| Compound | Symmetry | System | Method | Remark | Result | measured |
|---|---|---|---|---|---|---|
| Al1 Fe1 La2 O6 | R-3 | (0001) in-plane biaxial strain of +1.5% | DFT (PBE) | not the ground state | magnetization M 0.50 μB/atom | - |
| YSc2In2N5 | Imm2 | +2% biaxial strain in the (001) plane, other dimensions held | r2SCAN meta-GGA | - | strain energy 13.85 meV atom⁻¹; avg. in-plane stress (+ = tension) 8.445 GPa | - |
| V2AlO4 | Fd-3m | +6.75% shear strain between [110] and [001] | MACE-MPA-0 (machine-learned potential) | - | strain energy 5.364 meV atom⁻¹; shear component of the stress tensor 3.159 GPa | - |
| Bi1 Ge1 Sb1 Se4 | R3m | - | PET-OMat-S (machine-learned potential) | doubtful: it relaxed to a cell whose proportions differ from the given one's by over 8% | ΔHf -0.04 eV per atom | - |
| ordered Sn0.125Si0.875 | P-43m | - | r2SCAN meta-GGA | - | G_Hill 59.62 GPa; polycrystalline Young's modulus (Hill) 145.5 GPa; single-crystal elastic constant C11 147.9 GPa; single-crystal elastic constant C12 56.16 GPa; single-crystal elastic constant C44 71.06 GPa; Poisson's ratio (Hill) 0.220 | - |
| Hf3 S8 Sn1 | P2/m | - | SevenNet-l3i5+D3(BJ) (machine-learned potential) | - | ΔHf -1.41 eV per atom | - |
| Cd1 Cl2 | P42/mnm | - | WC | doubtful | directionally averaged hole effective mass (harmonic mean) 1.606 m₀ | - |
| Ge6 Si5 Zr1 | Pmm2 | - | PET-OMAD-S (machine-learned potential) | - | mean atomic volume 22.4 Å³/atom | - |
| NiCuAl3 | P-3m1 | - | SevenNet-l3i5 (machine-learned potential) | - | ΔHf -0.44 eV per atom | - |
| rutile GeO2 | P42/mnm | +1% biaxial strain in the (001) plane | DFT (PBEsol) | - | computed band gap 1.35 eV | unstrained GeO2 (rutile, P42/mnm): band gap = 4.68 eV (10 K, optical absorption) |
| Al2 As3 Ga1 | P3m1 | +0.8% axial strain in the [1-100] direction | DFT-LDA | - | directionally averaged hole effective mass (harmonic mean) 0.189 m₀; strain energy 0.498 meV atom⁻¹; tension-positive uniaxial stress 0.899 GPa | - |
| BaSnO2S | P4/mmm | - | DFT (PBEsol) | - | ΔHf -1.66 eV per atom | - |
| beta-SnS | - | (100) in-plane biaxial strain of -0.5% | MACE-MPA-0+D3(BJ) (machine-learned potential) | - | strain energy 0.176 meV atom⁻¹; avg. in-plane stress (+ = tension) -0.257 GPa | - |
| CsRbPtCl6 | F-43m | at 8 GPa | DFT (PBEsol) | without LO-TO splitting | maximum zone-center phonon frequency (no LO-TO splitting) 374 cm⁻¹ | - |
| low clinoenstatite MgSiO3 | - | - | DFT (PBE) | - | minimum first-shell coordination distance d_min of Mg 2.005 angstrom; longest Mg bond length in the first coordination shell 2.507 angstrom | - |
| In6 N1 Sb5 | P-4m2 | - | PET-OMat-S (machine-learned potential) | - | K0 42 GPa | - |
| Cu2 Sb2 Sr1 | P-3m1 | - | r2SCAN meta-GGA | - | ρ 6.158 g/cm3; avg. NN distance rNN 2.737 angstrom; cell parameter a 4.455 angstrom; lattice parameter c 7.190 angstrom; average distance from the Cu site to its 4 nearest neighbors 2.596 angstrom | - |
| Cd1 I2 | - | 2D sheet, both in-plane lattice constants changed by +3% | HSE06@PBE | - | electron affinity χ 3.57 eV | - |
| cubic SrF2 | Fm-3m | (110) in-plane biaxial strain of -1.6% | DFT (PBEsol) | - | ρ 4.429 g/cm3; avg. NN distance rNN 2.467 angstrom; minimum first-shell coordination distance d_min of F 2.467 angstrom; longest F bond length in the first coordination shell 2.498 angstrom; lattice strain perpendicular to the (110) planes 1.402 % | unstrained SrF2 (fluorite, Fm-3m): density = 4.24 g/cm³ |
| Ge6 Ho1 Mn6 | P6/mmm | - | DFT (PBE) | - | mean atomic volume 14.5 Å³/atom | - |
| CaF2-type NiSi2 | - | -2% axial strain in the [111] direction | DFT (PBEsol) | - | computed band gap 0.00 eV | - |
| As3 O14 P1 Si2 | P1 | - | DFT (PBE) | - | directionally averaged hole effective mass (harmonic mean) 2.382 m₀ | - |
| O3 W1 | Pm-3m | - | r2SCAN meta-GGA | - | G_Hill 136.4 GPa; polycrystalline Young's modulus (Hill) 347.8 GPa; ΔE (vs. P6/mmm phase) -0.81 meV atom⁻¹; Poisson's ratio (Hill) 0.275; longitudinal sound velocity vl (polycrystalline) 7.912 km s⁻¹; transverse wave speed cT in a polycrystalline solid 4.408 km s⁻¹ | - |
| Fe1 Te2 Zn1 | P-4m2 | - | DFT (PBE) | - | maximum site-projected spin moment 2.686 μ_B | - |